Li3Tb5Te8 [R-3m] by r2SCAN+rVV10 (remark: 4f levels left out) => computed band gap 0.00 eV
Bi2Al4O9 [Pbam] by DFT-HSE06 => computed band gap 4.10 eV
roterbärite (BiCuPdSe3) by DFT-HSE06 => computed band gap 1.00 eV
double perovskite LiLa2TaO6 by PBE0 => computed band gap 6.40 eV
TaNb2Au [Cmmm] by DFT-r2SCAN => computed band gap 0.00 eV
ordered In0.125Al0.875N [Cm] by DFT-HSE06 => computed band gap 4.53 eV
Cs3Ag7 [Cmmm] by DFT-r2SCAN => computed band gap 0.00 eV
Sm3CuGeS7 [P63] by r2SCANh (remark: 4f levels left out) => computed band gap 2.61 eV [experiment: band gap 2.29 eV (hexagonal, approximate)]
BaSm2O4 [Pnma] by r2SCANh (remark: 4f levels left out) => computed band gap 4.47 eV
m-lanthanum orthoniobate by HSEsol => computed band gap 5.18 eV [experiment: band gap 4.35 eV (monoclinic fergusonite, powder, UV-vis diffuse reflectance)]
Ba3Si2B6O16 [P-1] by DFT-HSE06 => computed band gap 7.37 eV
NaCuSe2 [P21/c] by DFT-HSE06 => computed band gap 0.97 eV
La3ScO6 [R-3] by DFT-r2SCAN => computed band gap 4.52 eV
InSb2Te [P-3m1] by r2SCAN+rVV10 => computed band gap 0.00 eV
CuIn2AsTe2 [Cm] by DFT-HSE06 => computed band gap 0.64 eV
Cu2CdSiSe4 [P-42m] by DD-RSH-CAM with spin-orbit coupling => computed band gap 1.51 eV
Pb2IClF2 [P4mm] by DD-r2SCANH with spin-orbit coupling => computed band gap 3.46 eV
NaCl-type barium monoxide by DD-RSH-CAM with spin-orbit coupling => computed band gap 4.49 eV [experiment: band gap 3.8 eV]
Mg8ZnN6 [P63/mcm] by DD-r2SCANH with spin-orbit coupling => computed band gap 2.80 eV
Y4Se7 [P-42m] by DFT-HSE06 => computed band gap 0.00 eV
Cr8O21 [P-1] by DFT-HSE06 => computed band gap 2.50 eV
Li4Ba3As4 [Immm] by DFT-r2SCAN => computed band gap 0.25 eV
SbS [P-3m1] by DFT-HSE06 => computed band gap 0.00 eV
3R-copper indium oxide by DD-r2SCANH with spin-orbit coupling => computed band gap 2.23 eV